DFT (r2SCAN) predicts that Sr2LaTaO6 (#7) has a magnetic moment of 0.0 μ_B/atom.
DFT (r2SCAN) gives MgNb (#11) a crystal density of 4.76 g/cc, a decomposition energy (negative if stable) of 32 meV/atom, a cohesive energy of 4.04 eV/atom and an electronic DOS g(EF) of 0.84 per eV per atom.
DFT (r2SCAN) gives Ga2ReN3 (#8) a magnetic moment of 0.0 μ_B/atom.
DFT (r2SCAN) predicts that Cu3HfO5 (P-1) has an average volume per atom of 11 Å³ per atom.
DFT (r2SCAN) gives MnRuO4 (#109) an average volume per atom of 10 Å³ per atom.
PBEsol+DMFT at 600 K with a fixed double counting gives Nb3Fe3C (Fd-3m) (double counting: fixed, bands: pbesol, kelvin: 600) a magnetic-ion contribution to the states at the poorer edge of the DMFT gap (0 if there is no gap or a wide band sets it) of 0.00 %.
hybrid DFT (HSE06) predicts that quartz-type boron phosphate has an average volume per atom of 10 Å³ per atom. In experiments on BPO4 (P3121), the volume is 9.48 Å³/atom (diffraction).
PBEsol+DMFT at 600 K with a fixed double counting predicts that Na3Y2TiSe6 (P-3m1) (double counting: fixed, bands: pbesol, kelvin: 600) has a magnetic-ion contribution to the states at the poorer edge of the DMFT gap (0 if there is no gap or a wide band sets it) of 0.00 %.
r2SCAN+rVV10 gives YRhOsS5 (#12) a crystal density of 6.48 g/cc, a decomposition energy (negative if stable) of 162 meV/atom and a cohesive energy of 5.27 eV/atom.
r2SCAN+rVV10 gives ordered AsTeI0.25Cl0.75 (#160) a bulk modulus B0 of 26 GPa.
DFT (r2SCAN) predicts that BaIr2O5 (#74) has an average volume per atom of 14 Å³ per atom.
DFT (r2SCAN) gives Cu2Mg2O3 (#25) an E_f of -1.9 eV/atom.
r2SCAN+rVV10 predicts that ZrSiSe4 (#10) has an average volume per atom of 26 Å³ per atom.
DFT (r2SCAN) predicts that Ti2TcIr (#225) has an average volume per atom of 15 Å³ per atom.
DFT (r2SCAN) gives NbV5In2 (P-4m2) a shear modulus of 50 GPa and a Young's modulus E of 132 GPa.
DFT (r2SCAN) gives the (001) surface of Zr2Re2OsZn (#63) a workfunction of 3.6 eV.
r2SCAN+rVV10 predicts that La2PdS5 (#4) has a crystal density of 5.22 g/cc and a cohesive energy of 5.23 eV/atom.
diffusion Monte Carlo on cohesion (with LDA's fixed nodes) predicts that Sc2O2Se (#164) has an E_coh (DMC) of 6.37 eV/atom.
DFT (r2SCAN) predicts that La4Zn5P (P2/m) (remark: the magnetic order is undecided) has a site magnetic moment (max.) of 0.16 μ_B, a magnetic polarization J of 0.02 T and a magnitude of the spin polarisation P at the Fermi energy of 4 %.
DFT (r2SCAN) predicts that GaZr2MoN5 (#1) (spin-restricted) has a crystal density of 6.17 g/cc and a cohesive energy of 5.95 eV/atom.
r2SCAN+U gives Y3NiO6 (#2) (remark: the magnetic order is undecided) a magnetic moment of 0.1 μ_B/atom.
DFT (r2SCAN) predicts that Al2TaO5 (P1) has a crystal density of 6.81 g/cc, a decomposition energy (negative if stable) of 67 meV/atom and a cohesive energy of 6.77 eV/atom.
DFT (r2SCAN) predicts that Fe3N2S (#9) has a bulk modulus B0 of 127 GPa.
r2SCAN+rVV10 predicts that BiTa2S7 (#11) has an E_f of -0.8 eV/atom.
PBEsol+DMFT at 600 K with a fixed double counting gives ordered InZr1.5Ti0.5S4 (#166) (double counting: fixed, bands: pbesol, kelvin: 600) a magnetic-ion contribution to the states at the poorer edge of the DMFT gap (0 if there is no gap or a wide band sets it) of 0.00 %.
r2SCAN+rVV10 gives NbNF2 (#61) a magnetic moment of 0.0 μ_B/atom.
DFT (r2SCAN) predicts that CsPt2Ge2 (Fmmm) has an E_f of -0.5 eV/atom.
DFT (r2SCAN) predicts that LiMgH3 (Pmma) has an average volume per atom of 10 Å³ per atom.
r2SCAN+rVV10 predicts that PtSe (#131) has an E_f of -0.3 eV/atom.
DFT (r2SCAN) gives ZnCr5N4 (#63) a shear modulus of 135 GPa and a Young's modulus E of 328 GPa.
DFT (r2SCAN) predicts that Y4N2SeS2 (#12) has an average volume per atom of 22 Å³ per atom.
DFT (r2SCAN) gives the (110) surface of BaSrRuNbO6 (#216) a surface energy per unit area of 1.4 J m⁻².